DFT results

D023 Al3Hf by r²SCAN → ΔH_f -0.44 eV atom⁻¹ [lab value: formation enthalpy = -148 kJ/mol (powder, 300 K, high-temperature direct drop calorimetry)]
IrMg6Tl2 [P-62m, #189] by r²SCAN → ΔH_f -0.20 eV atom⁻¹
O20RuSb12 [I23, #197] by r²SCAN → ΔH_f -1.25 eV atom⁻¹
Sc5MgGa3 [P63/mcm] by r²SCAN → ΔH_f -0.54 eV atom⁻¹